- Al2GaLuO6 (R3, no. 146): DFT-PBEsol (remark: without LO-TO splitting) ω_max(Γ) 694 cm^-1
- AuHgH3 (Pm-3m): PET-MAD-S 1.6 (machine-learned potential) single-crystal elastic constant C11 59.01 GPa, single-crystal elastic constant C12 84.28 GPa, single-crystal elastic constant C44 -20.18 GPa
- SnHfLaNaO6 (I-4, no. 82), +1.6% uniaxial strain along [110]: MS2 CBM effective mass 0.59 m_0
- ZnTe (zinc telluride) (R3m, no. 160): RPBE Debye temperature ΘD from the average sound velocity 200.2 K [experiment: ZnTe (F-43m): Debye temperature = 225 K (from low-temperature elastic constants, on a single crystal)]
- Zr2InGaN4 (Cmmm, no. 65): DFT-PBEsol DOS within ~0.2 eV of EF 0.255 states/eV per atom
- Ba3ZrTi2O9 (P4/mmm): DFT-PBEsol theoretical energy band gap 1.8 eV
- Cs3Bi7Se12 (Cm), +2% uniaxial strain along [100], other dimensions held: DFT-PBEsol theoretical energy band gap 0.6 eV
- Al7GaN8 (P3m1, no. 156), on the lattice of InAl7N8: TASK theoretical energy band gap 4.6 eV